PbSnSTe [R3m] / DFT-PBE / unit-cell parameter a 4.386 angstrom / c 21.60 angstrom
fcc Li / DFT-PBEsol / unit-cell parameter a 4.308 angstrom / ρ 0.577 g/cm³ / avg. NN distance r_NN 3.046 angstrom / average distance from Li to its 12 nearest neighbors 3.046 angstrom [measured: a = 4.388 Å (γ, cF4, cold worked below 72 K), density = 0.5445 g/cm³ (ccp, 78 K)]
magnesiochromite (MgCr2O4) / DFT-PBEsol (remark: not the ground state) / unit-cell parameter a 8.330 angstrom / ρ 4.420 g/cm³ / avg. NN distance r_NN 1.979 angstrom / average distance from Mg to its 4 nearest neighbors 1.975 angstrom [measured: a = 8.32 Å (H1_1 (spinel type), diffraction), density = 4.415 g/cm³ (picrochromite, spinel, 299 K, X-ray diffraction)]
AuCuSn2 [P-3m1, #164] / DFT-PBEsol / unit-cell parameter a 4.231 angstrom / c 5.234 angstrom / ρ 10.19 g/cm³ / avg. NN distance r_NN 2.667 angstrom / min. internuclear distance 2.617 angstrom [measured: a = 4.26, c = 5.269 Å (single crystal, X-ray diffraction)]
HfZrO4 [I41/a, #88], substitutional nitrogen impurity at the oxygen site, 12.5% N / DFT (r2SCAN) / unit-cell parameter a 5.154 angstrom / c 10.34 angstrom / average distance from the impurity site to the 2 nearest atoms 2.146 angstrom / ΔV/V (per-atom volumes) 2.149 %
Janus SnSSe [P3m1], Cl substituting for S, 1 in 9 / PBE+D3(BJ) / unit-cell parameter a 3.772 angstrom / c 5.898 angstrom / average distance from the impurity site to the 3 nearest atoms 2.805 angstrom / ΔV/V (per-atom volumes) 0.850 %
Al4P2AsSb [Pmm2, #25], substitutional sulfur impurity at the arsenic site, 1 in 4 / DFT-PBEsol / unit-cell parameter a 3.993 angstrom / cell length b 7.991 angstrom / c 5.708 angstrom / average distance from the impurity site to the 4 nearest atoms 2.445 angstrom / ΔV/V (per-atom volumes) -1.201 %
KNaTaNbO6 [Pmmm, #47], substitutional tin impurity at the niobium site, 1 in 4 / DFT-PBEsol / unit-cell parameter a 3.981 angstrom / cell length b 5.621 angstrom / c 5.635 angstrom / average distance from the impurity site to the 6 nearest atoms 2.046 angstrom / ΔV/V (per-atom volumes) 0.991 %